Simulation summary

With PBE0@PBE, we obtain for AlB5N6 (R32, No. 155) a calculated smallest direct gap of 5.933 eV.
Experimentally, Ba2BiTaO6 (R-3) has a band gap of 3.2 eV (film, 40 nm, optical absorption). Calculations on Ba2BiTaO6 (barium bismuth tantalum oxide) (Amm2, No. 38) (starting from the Amm2 structure) with HSE06@PBE yield a calculated smallest direct gap of 1.417 eV.
With HSE06@PBE, we obtain for Sn3Si2GeSe12 (P1) a calculated smallest direct gap of 1.809 eV.
When unstrained TiO2 (anatase, I41/amd) is measured, the smallest direct gap is 3.98 eV (experiment quoted from earlier work). With PBE, we obtain for TiO2-II (Pbcn) (-3% biaxial strain in the (010) plane) a calculated smallest direct gap of 2.656 eV.
In experiments on Na3Sb (hexagonal, P63/mmc), the band gap is 1.1 eV (n-type photocathode). Calculations on hexagonal Na3Sb (P63/mmc) (at 2 GPa) with HSE06@PBE yield a calculated smallest direct gap of 1.280 eV.
Experiment gives InP (F-43m) a band gap of 1.41 eV. With HSE06@PBE, we obtain for zinc-blende InP (F-43m) a calculated smallest direct gap of 1.118 eV.
Calculations on YAl7N8 (yttrium aluminum nitride) (P4/mmm, No. 123) (at 3 GPa) with HSE06@PBE (remark: doubtful: the step to a band edge, which was taken from another method's bands, may not hold here) yield a calculated smallest direct gap of 1.623 eV.
With PBE, we obtain for Mg3Zn5O8 (magnesium zinc oxide) (P3m1, No. 156) (uniaxially strained by +3% along [1-100], zero transverse strain) a calculated smallest direct gap of 1.258 eV.
With PBE, we obtain for Al4P2AsSb (Pmm2, No. 25) (ε_[100] = +1.5%, uniaxial) a calculated smallest direct gap of 0.812 eV.
Measurements on PbS0.5Se0.5 (alloy, Fm-3m) find a band gap of 0.33 eV (300 K). Calculations on Pb2SSe (P-4m2, No. 115) with HSE06 yield a calculated smallest direct gap of 1.413 eV.
With HSE06@PBE, we obtain for HfSiC2 (R3m) (-2% biaxial strain in the (0001) plane) a calculated smallest direct gap of 2.029 eV.
Calculations on Zn3CdS2Se2 (P3m1, No. 156) (ε_[1-100] = -2.4%, uniaxial) with r²SCAN0 yield a calculated smallest direct gap of 2.655 eV.
Calculations on MoSSe (P-6m2, No. 187) (ε_[0001] = -1%, uniaxial) with PBE0@PBE yield a calculated smallest direct gap of 2.172 eV.
With HSE06@PBE, we obtain for antifluorite Na2S (under biaxial strain of +1.6% in the (001) plane) a calculated smallest direct gap of 3.275 eV.
Experimentally, Sr2SnO4 (Cmce) has an optical gap of 4.6 eV (roughly, at an unstated temperature, by optical absorption). With LAK, we obtain for Ruddlesden-Popper Sr2SnO4 (I4/mmm) a calculated smallest direct gap of 3.832 eV.
In the lab, unstrained SiO2 (P42/mnm) shows an optical gap of 8.75 eV (single crystal, 290 K, optical absorption threshold). Calculations on SiO2 (Ima2, No. 46) (under biaxial strain of +2.25% in the (100) plane) with PBEsol yield a calculated smallest direct gap of 5.801 eV.